DFT results

Task: estimate the r2SCAN+rVV10 result for NbOBrF₂ (Pc, #7).
Answer: magnetic moment 0.00 μ_B/atom

Q: What does DD-r2SCANH with spin-orbit coupling give for Bi₂O₅Se (Cc, #9)?
A: The calculated band gap is 3.98 eV.

Q: What does DFT-r2SCAN give for Nb₂EuBaO₆ (P4/mmm, #123)?
A: The ΔH_f is -3.08 eV atom⁻¹.

Task: estimate the DFT-r2SCAN result for Rb2TiSiO5 (Cm).
Answer: magnetic moment 0.00 μ_B/atom

Q: What does constrained RPA (on PBEsol's bands without spin) give for CuBrCl (Cm, #8)?
A: The partially screened Coulomb interaction U of the frontier d bands (cRPA) is 2.1 eV, the U_cRPA/W for the frontier d states is 2.16 and the ratio of the intersite electron-transfer energy cost to the hopping-induced orbital broadening is 2.21.

Q: What does DFT-r2SCAN give for Li₂GeO₃ (lithium metagermanate) (P2₁/c, #14)?
A: The ΔH_f is -2.11 eV atom⁻¹.

Q: What does DFT-HSE06 give for Ga₂CdSiAs₄ (I-42m, #121)?
A: The calculated band gap is 1.26 eV.

Q: What does DFT-r2SCAN give for FeSbS (P21/c)?
A: The magnetic moment is 0.00 μ_B/atom.

In the lab, KCaCl3 (Pnma) shows a density of 2.16 g/cm³ (chlorocalcite (orthorhombic)).
Task: estimate the r2SCAN+rVV10 result for KCaCl₃ (potassium calcium trichloride) (Pnma, #62).
Answer: crystallographic density D_x 2.21 g/cm³, energy above the convex hull of competing phases -13 meV/atom and cohesive energy E_c 4.04 eV atom⁻¹

Task: estimate the DFT-r2SCAN result for Cd₂Cs (I4/mmm, #139).
Answer: V/N 39.9 Å3/atom

Task: estimate the DFT-r2SCAN result for Ag₂SrO₄ (I4₁/a, #88).
Answer: V/N 13.8 Å3/atom

Q: What does r2SCAN+U give for NiLiSbO₄ (Imma, #74)?
A: The ΔH_f is -1.74 eV atom⁻¹.

Q: What does r2SCAN+rVV10 give for Pt₃CoTlO₈ (R-3m, #166)?
A: The crystallographic density D_x is 8.04 g/cm³, the energy above the convex hull of competing phases is 139 meV/atom and the cohesive energy E_c is 4.50 eV atom⁻¹.

Experiment gives AuUGe (P63/mmc) a volume of 21.16 Å³/atom (diffraction).
Task: estimate the DFT-r2SCAN result for AuUGe (P6₃/mmc, #194).
Answer: V/N 22.2 Å3/atom

Q: What does DFT-r2SCAN give for Al₃LiO₂N₂ (P-3m1, #164)?
A: The compression modulus is 157 GPa.

Q: What does DFT-r2SCAN give for OsLiK₂O₆ (Fmm2, #42)?
A: The largest atom-resolved magnetic moment is 0.80 μ_B, the μ_0M is 0.00 T and the magnetic energy difference ΔE = E_other − E_FM (lowest-energy other order) is -3 meV per magnetic atom.

Q: What does DFT-r2SCAN give for Mg2Zr3 (I4/mmm)?
A: The crystallographic density D_x is 4.67 g/cm³, the cohesive energy E_c is 4.10 eV atom⁻¹ and the DOS at E_F is 0.67 per eV per atom.

Q: What does vdW-DF3-opt2 give for BaPtO₃ (barium platinate) (P6₃/mmc, #194)?
A: The ΔH_f is -1.69 eV atom⁻¹.

Task: estimate the PBEsol+DMFT at 600 K result for RhCuLa₂O₆ (R-3, #148) (double counting: following, kelvin: 600).
Answer: relative DMFT spectral weight of the magnetic ions at the poorer gap edge (taken as 0 for no gap or a gap set by a wide band) 0.0 %

Q: What does r2SCAN+rVV10 give for PaTlSe₃ (Pm-3m, #221)?
A: The magnetic moment is 0.00 μ_B/atom.

Task: estimate the DFT-r2SCAN result for SrCaHf2O6 (Pmc21).
Answer: crystallographic density D_x 7.31 g/cm³, energy above the convex hull of competing phases 10 meV/atom and cohesive energy E_c 7.01 eV atom⁻¹

Q: What does DFT-r2SCAN give for A15 GaNb₃ (Pm-3n, #223)?
A: The ΔH_f is -0.24 eV atom⁻¹.

Q: What does DFT-r2SCAN give for ZnPtTi₆N₂ (Fm-3m, #225)?
A: The largest atom-resolved magnetic moment is 0.10 μ_B, the μ_0M is 0.08 T, the Fermi-level spin polarization magnitude is 43 % and the magnetic energy difference ΔE = E_other − E_FM (lowest-energy other order) is 1 meV per magnetic atom.

Q: What does r2SCAN+D4 give for P₄S₃ (tetraphosphorus trisulfide) (Pnma, #62)?
A: The V/N is 24.6 Å3/atom.

Q: What does r2SCAN+rVV10 give for Cs4Na5Sb3 (P-43m)?
A: The magnetic moment is 0.00 μ_B/atom.

Q: What does r2SCAN+rVV10 give for B2TeSe2 (Cmcm)?
A: The crystallographic density D_x is 4.24 g/cm³, the energy above the convex hull of competing phases is 304 meV/atom and the cohesive energy E_c is 3.99 eV atom⁻¹.

Q: What does DFT-PBE give for PdLaTe (P6₃/mmc, #194)?
A: The crystallographic density D_x is 8.04 g/cm³, the energy above the convex hull of competing phases is 101 meV/atom, the cohesive energy E_c is 4.60 eV atom⁻¹ and the DOS at E_F is 1.08 per eV per atom.

Q: What does r2SCAN+D4 give for CH₂P₂Cl₄ (C2, #5)?
A: The crystallographic density D_x is 1.72 g/cm³.

Experiment gives ZnK2S2 (Ibam) an optical gap of 3.9 eV (powder, diffuse reflectance).
Task: estimate the G0W0 with the Bethe-Salpeter equation (from r2SCAN) result for ZnK₂S₂ (Ibam, #72).
Answer: calculated optical gap E_opt from G_0W_0 plus the Bethe-Salpeter equation 4.32 eV, lowest direct excitonic transition energy from G₀W₀ and the Bethe–Salpeter equation 4.32 eV and calculated binding energy of the exciton associated with the optical gap 0.33 eV

Task: estimate the DFT-HSE06 result for Sc₂CI₂ (R-3m, #166).
Answer: calculated band gap 0.76 eV

Task: estimate the r2SCAN+U result for Mn₄La₂Ba₂O₁₁ (I4/mmm, #139).
Answer: V/N 13.0 Å3/atom

Q: What does DFT-r2SCAN give for Mo₂Sc₃Na₅O₁₀ (C2/m, #12)?
A: The magnetic moment is 0.00 μ_B/atom.